DFT results

[MS-PBEl] Au2Cu3NiIn2 (Amm2, orthorhombic): D(E) averaged from about 0.2 eV below to about 0.2 eV above E_F = 0.366 states/eV per atom
[MACE-MPA-0 (machine-learned potential)] Zr8V (I4/mmm, tetragonal) (remark: without LO-TO splitting): highest Γ-point phonon frequency = 127 cm⁻¹
[r2SCAN] CuO (Cmce, orthorhombic), uniaxial [100] strain of +0.5%: cell parameter a = 3.911 Å, unit cell dimension b = 5.386 Å, c-axis lattice parameter = 7.806 Å, volumetric mass density = 6.426 g/cm3, mean nearest-neighbour distance = 1.956 Å, min. O–1NN distance = 1.956 Å; vs experiment: unstrained CuO (monoclinic, C2/c): density 6.45 g/cm³ (293 K)
[AM05] CoCu3 (Pm-3m, cubic), magnetic configuration: parallel: largest local magnetic moment (spin contribution) = 1.249 μB
[PBEsol] HfCo3 (Pm-3m, cubic): magnetic moment per atom = 0.67 Bohr magnetons per atom; vs experiment: HfCo3 (C15, Fd-3m): saturation moment per atom 0.09 μB
[HSE06+D3(BJ)] C11H15CuCl2N2O2 (P1, triclinic): calculated direct band gap = 1.554 eV, hole eff. mass (directional harmonic avg.) = 3.556 m₀
[PBEsol] YbCoIn5 (P4/mmm): volume = 21.4 A^3/atom; vs experiment: volume 22.07 Å³/atom (diffraction)
[Stillinger-Weber (force field)] Hg3Zn3Se4Te2 (P3m1, trigonal), +1% biaxial strain parallel to (0001): elastic strain energy = 1.557 meV per atom, mean in-plane stress (negative in compression) = 0.914 GPa
[r2SCAN+rVV10] Co3Pd2 (P4/mmm, tetragonal), constrained to the Co3Ni2 lattice: D(E) averaged from about 0.2 eV below to about 0.2 eV above E_F = 0.678 states/eV per atom, spin polarization near the Fermi level = -63.09 %, largest local magnetic moment (spin contribution) = 1.978 μB
[r2SCAN] Sn3Zn2Te5 (R-3m, rhombohedral), at 2 GPa: volume = 27.4 A^3/atom
[r2SCAN] Al5NAs2Bi2 (R3m, rhombohedral): calculated E_gap = 0.00 eV
[PBEsol] ZrHg2Sb (I-4m2, tetragonal): volumetric mass density = 11.74 g/cm3, mean nearest-neighbour distance = 3.015 Å, cell parameter a = 4.263 Å, c-axis lattice parameter = 9.556 Å, average distance from the Hg site to its 12 nearest neighbors = 3.139 Å
[PBEsol] BaSrAs2O6 (Cm, monoclinic): median photon energy of the optical transitions = 6.577 eV
[PBEsol] KMn3O6 (C2/m): magnetic moment per atom = 0.80 Bohr magnetons per atom
[PET-OMAD-S (machine-learned potential)] Ca2CdTe3 (Immm, orthorhombic): ΔE_f = -1.15 eV atom⁻¹
[LAK] In2AlB2N5 (R3m, rhombohedral) (remark: doubtful): hole eff. mass (directional harmonic avg.) = 0.631 m₀